Task: estimate the PBEsol result for Pd$_{2}$TiHf$_{3}$ (space group P4mm, tetragonal).
Answer: DOS within ~0.4 eV of E$_{F}$ 0.686 states/eV per atom

Q: What does r2SCAN give for the (100) facet of AlAg$_{2}$ (space group C2/c, monoclinic) (slab thickness = 14.2 Å)?
A: The vacuum work function is 4.2 eV.

Q: What does r2SCAN give for the (100) facet of MoV$_{10}$ (space group C2/m, monoclinic) (slab thickness = 15.9 Å)?
A: The mean NN distance is 2.470 Å, the film thickness measured between the outermost atomic centers is 15.09 Å and the shortest interatomic distance is 2.258 Å.

Task: estimate the MACE-MPA-0 (machine-learned potential) result for the (001) facet of Pd$_{2}$Co (space group I4/mmm, tetragonal) (slab thickness = 11.1 Å).
Answer: surface energy σ 1.3 J m⁻²

In experiments on undoped ZrBaO3 (cubic perovskite, Pm-3m), the band gap is 4.8 eV (powder, UV-visible spectroscopy).
Q: What does PBEsol give for hafnium at the zirconium position in ZrBaO$_{3}$ (space group I4/mcm, tetragonal) (substituted fraction x = 1/8)?
A: The calculated maximum bandgap in the neighbourhood of the Fermi energy is 3.302 eV and the calculated highest occupied to lowest unoccupied eigenvalue gap is 3.302 eV.

Q: What does BEEF-vdW give for CuNi$_{4}$CoWMo (space group I4mm, tetragonal)?
A: The magnetic moment per atom is 0.4 μB per atom.

Task: estimate the PET-OMat-S (machine-learned potential) result for Cu substituting for Cr in Cr6AlP (space group Pm-3) (1 in 24).
Answer: energy of substitution 1.6 eV

Q: What does r2SCAN give for Al substituting for Si (site 3 of 5) in Sn3Si5Ge8 (space group Pm) (1 in 10)?
A: The energy of substitution is -0.1 eV.

Q: What does r2SCAN give for a neutral palladium vacancy in Pd$_{3}$Pt$_{3}$Rh (space group R$\bar{3}$, rhombohedral) (supercell of 28 atoms)?
A: The DOS within ~0.4 eV of E$_{F}$ is 1.496 states/eV per atom.

Task: estimate the PBEsol result for molybdenum at the niobium position in wolframite-type NbInO$_{4}$ (substituted fraction x = 1/4) (remark: doubtful: differences from other cells or methods may come from unequal k-meshes, smearings or other settings).
Answer: largest atomic spin magnetic moment 0.466 μB

Task: estimate the HSE06 result for Al$_{6}$PtSr (space group P4/mmm, tetragonal).
Answer: volume per atom 20 Å³/atom

Q: What does PBEsol give for Ca$_{4}$SrBaO$_{6}$ (space group C2/m, monoclinic)?
A: The calculated band gap is 2.8 eV.

Task: estimate the r²SCAN+SOC result for In2Pd4SnSbBi2 (space group Cm) (remark: doubtful: it includes the strain energy of another functional's geometry).
Answer: energy relative to the composition-weighted average of InPd$_{2}$SnBi and InPd$_{2}$SbBi in their C2/m forms 1.027 meV per atom

Q: What does r²SCAN+SOC give for the (101) surface of Nb5Ir4Pd (space group P4/mmm) (11.2 Å film)?
A: The vacuum work function is 4.1 eV.

Task: estimate the r²SCAN+rVV10 result for the (100) facet of TiYGe (space group I4/mmm, tetragonal) (slab thickness = 4.0 Å).
Answer: DOS within ~0.2 eV of E$_{F}$ 0.634 states/eV per atom, spin polarization P close to the Fermi level 54.35 % and largest atomic spin magnetic moment 1.202 μB

Task: estimate the HISS result for the (001) facet of Sn$_{2}$PdMg$_{2}$ (space group I4$_{1}$/amd, tetragonal) (slab thickness = 4.9 Å) (remark: doubtful: it includes the strain energy of another functional's geometry).
Answer: surface energy σ 0.9 J m⁻²

Task: estimate the LAK result for In$_{3}$RhMg$_{3}$ (space group P6$_{3}$/mmc, hexagonal).
Answer: DOS within ~0.4 eV of E$_{F}$ 0.346 states/eV per atom

Q: What does PBEsol give for the (11$\bar{2}$0) facet of Nb$_{2}$C (space group P$\bar{3}$m1, trigonal) (slab thickness = 4.7 Å)?
A: The surface energy σ is 3.2 J m⁻².

Q: What does LDA give for vanadium at the germanium position in scheelite-type ZrGeO$_{4}$ (substituted fraction x = 1/8) (remark: doubtful: it includes the strain energy of another functional's geometry)?
A: The energy of substitution is -1.5 eV.

Task: estimate the r²SCAN+rVV10 result for a neutral chlorine vacancy in Ba$_{3}$SiCl$_{2}$ (space group Immm, orthorhombic) (30-atom supercell, elemental reference states).
Answer: defect formation energy 4.9 eV

Task: estimate the PET-OMat-S (machine-learned potential) result for Pb5STe4 (space group R-3m).
Answer: volume per atom 34 Å³/atom

Q: What does PBEsol give for Sc5RhPd4 (space group P4/mmm)?
A: The formation energy from the elements is -0.9 eV atom⁻¹.

Task: estimate the r²SCAN+D3(BJ) result for a two-dimensional (2D) nanosheet of ScOCl (space group Pmmn, orthorhombic) (3L).
Answer: electron affinity 3.9 eV

Q: What does PBEsol give for the (10$\bar{1}$1) facet of In$_{4}$NiPt$_{2}$ (space group R$\bar{3}$m, rhombohedral) (slab thickness = 10.9 Å)?
A: The surface energy σ is 0.9 J m⁻².

Q: What does HSE06 give for the (101) facet of In$_{2}$MgPo$_{4}$ (space group I$\bar{4}$2m, tetragonal) (slab thickness = 17.1 Å)?
A: The VBM depth below vacuum is 5.3 eV.

Q: What does r2SCAN give for a neutral thallium vacancy (site 2 of 2) in BiTl$_{2}$AsTe$_{4}$ (space group P2/m, monoclinic) (supercell of 32 atoms)?
A: The average outward displacement of the defect's nearest neighbors is -0.056 Å and the largest displacement magnitude among host-lattice atoms is 0.183 Å.

Task: estimate the PBEsol result for Ga$_{4}$AlP$_{2}$As$_{3}$ (space group Cm, monoclinic).
Answer: volume per atom 22 Å³/atom

Q: What does LDA give for the (001) surface of CaSnF6 (space group Fm-3m) (4.2 Å film) (remark: doubtful: it includes the strain energy of another functional's geometry)?
A: The surface energy σ is 0.4 J m⁻².

Task: estimate the r2SCAN result for the (11$\bar{2}$0) facet of In$_{2}$CuNiPd (space group P3m1, trigonal) (slab thickness = 4.3 Å).
Answer: surface energy σ 1.1 J m⁻²

Q: What does evGW0@PBEsol give for HfP$_{2}$O$_{6}$ClF (space group P3m1, trigonal)?
A: The calculated band gap is 8.4 eV.

Task: estimate the PBEsol result for tin at the indium position in Ga$_{3}$In (space group P4mm, tetragonal) (substituted fraction x = 1/8).
Answer: lattice constant a 4.163 Å, cell parameter along the c axis 4.579 Å, average of the 12 shortest interatomic distances from the doping site 3.063 Å and relative change in volume per atom 0.112 %

Task: estimate the AM05 result for a neutral Mo-on-Pt antisite in Mo6PtNi (space group P4/mmm) (32-atom cell, from the pure elements) (remark: doubtful: it includes the strain energy of another functional's geometry).
Answer: defect formation energy 2.3 eV